crystal	symmetry	system	theory	remark	result	experiment
Si2CGe	P3m1, No. 156	+1.6% biaxial strain in the (0001) plane	PET-OMat-S (machine-learned potential)	-	energy relative to the unstrained structure 3.691 meV/atom; mean in-plane stress σ∥ (positive = tensile) 2.397 GPa	-
Ba3Sr3As4P2	P-62m, No. 189	-	DFT (PBEsol)	-	heat of formation -1.07 eV per atom	-
SrPdBi2O6	R3	-	BEEF-vdW	-	CBM effective mass 1.40 m_e	-
tetragonal PtS	-	-1.5% biaxial strain in the (100) plane	M11	-	theoretical Eg (direct) 6.549 eV	PtS (tetragonal, B17, P42/mmc): band gap = 0.64 eV (polycrystal, thermal gap, p-type)
BeSiP2	I-42d	-	DFT (PBEsol)	-	elastic stiffness constant C33 170.9 GPa; elastic stiffness constant C44 85.90 GPa; Poisson's ratio νH in the Hill approximation 0.210; polycrystalline longitudinal sound velocity 8.777 km s⁻¹; transverse wave speed cT in a polycrystalline solid 5.317 km s⁻¹; ΘD (elastic) 687.2 K	-
SnHg4Se2Te3	Cm, No. 8	-	BLYP	doubtful: it includes the strain energy of another functional's geometry	heat of formation 0.09 eV per atom	-
CuHg2AlTe4	I-42m, No. 121	-	HSE06 hybrid DFT	-	theoretical band gap 0.97 eV	-
GeSbSe3	R-3	-	sX-LDA	-	theoretical band gap 0.37 eV	-
MgSbO2F	P21/m, No. 11	-	MS-PBEl	doubtful: it includes the strain energy of another functional's geometry	heat of formation -2.15 eV per atom	-
BaGaPO	P3m1, No. 156	-	r2SCAN meta-GGA	-	theoretical band gap 2.00 eV	-
full-Heusler Ba2AuSb	-	-	PET-OMat-S (machine-learned potential)	-	cell volume per atom 36.2 Å³/atom	-
MnF3	Pm-3m, No. 221	-	optB88-vdW	-	min. optical phonon freq. at Γ (imag. as negative) 182.7 cm-1	-
Mg3HgSe4	P-43m	+1.6% biaxial strain in the (111) plane	r2SCAN meta-GGA	-	unit-cell parameter a 6.037 Å; ρ 4.450 g cm⁻³; mean nearest-neighbour (NN) spacing 2.591 Å; shortest Se–X distance (X in the first shell) 2.574 Å; longest center-to-vertex distance in the Se coordination polyhedron 2.700 Å; strain perpendicular to the (111) plane -1.293 %	-
BiAlF6	R-3, No. 148	-	HSE06 hybrid DFT	-	theoretical band gap 7.07 eV	-
Li4HfS4	I-42m, No. 121	-	SevenNet-l3i5 (machine-learned potential)	-	Voigt–Reuss–Hill shear modulus 12.99 GPa; VRH Young's modulus 33.11 GPa; elastic stiffness constant C11 56.62 GPa; elastic stiffness constant C12 15.37 GPa; elastic stiffness constant C13 15.79 GPa; elastic stiffness constant C33 26.84 GPa	-
CsInBr2	R-3m, No. 166	-	HSE06 hybrid DFT	-	theoretical Eg (direct) 3.701 eV	-
InAl3Bi4	Cm, No. 8	on the lattice of InAl3Sb4	r2SCAN meta-GGA	without LO-TO splitting	top zone-centre optical mode 326 cm-1	-
BaPbPtO3	C2/m, No. 12	-	HSE06 hybrid DFT	-	heat of formation -1.37 eV per atom	-
SrSi2-type BaSi2	-	+2.4% biaxial strain in the (001) plane, other dimensions held	PBEsol+D3(BJ)-ATM+SOC	without LO-TO splitting	top zone-centre optical mode 365 cm-1	BaSi2 (orthorhombic, Pnma): highest zone-centre phonon = 486 cm⁻¹ (film, Raman microscopy)
NaScCuAgCl6	R3, No. 146	-	r²SCAN+rVV10	-	heat of formation -1.67 eV per atom	-
Rb4CdP2	R-3m	-	HSE06 hybrid DFT	-	min. optical phonon freq. at Γ (imag. as negative) 38.80 cm-1	-
Sc6Al2CN	Fm-3m, No. 225	-2.4% uniaxial strain along [111]	r2SCAN meta-GGA	-	cell volume per atom 17.4 Å³/atom	-
ZrSi5C4Ge2	P3m1	-	r2SCAN meta-GGA	-	N(E) within ~0.4 eV of EF 0.230 states/eV per atom	-
La2InGe	Amm2, No. 38	-	r2SCAN meta-GGA	-	cell volume per atom 30.0 Å³/atom	-
Zr2Sb	I4/mmm, No. 139	-	optPBE-vdW	-	N(E) within ~0.4 eV of EF 0.728 states/eV per atom	-
chalcopyrite CuGaS2	-	-	DFT-LDA	-	maximum zone-centre vibrational frequency of the computational cell 372.4 cm-1	-
Mg3Ir2RhAl3	P-62m, No. 189	-	DFT (PBEsol)	-	incompressibility 133 GPa	-
Tl2BiOF5	I4mm, No. 107	-	r2SCAN meta-GGA	-	heat of formation -1.80 eV per atom	-
CsRbIBr	Imm2, No. 44	-	r2SCAN meta-GGA	-	ρ 3.552 g cm⁻³; mean nearest-neighbour (NN) spacing 3.610 Å; unit-cell parameter a 5.027 Å; lattice constant b 18.07 Å; cell length c 8.754 Å; average distance d_avg from Br to the 6 nearest atoms 3.635 Å	-
CdAt2	R-3m, No. 166	-	optB88-vdW	-	Voigt–Reuss–Hill shear modulus 7.62 GPa; VRH Young's modulus 19.84 GPa; elastic stiffness constant C11 37.42 GPa; elastic stiffness constant C12 14.17 GPa; elastic stiffness constant C13 8.46 GPa	-
In2SeS	Pmn21, No. 31	-	DD-r²SCANH	-	theoretical band gap 2.10 eV	-
Cu2Ga2STe3	C2, No. 5	+2% biaxial strain in the (001) plane	r2SCAN meta-GGA	-	theoretical band gap 0.59 eV	-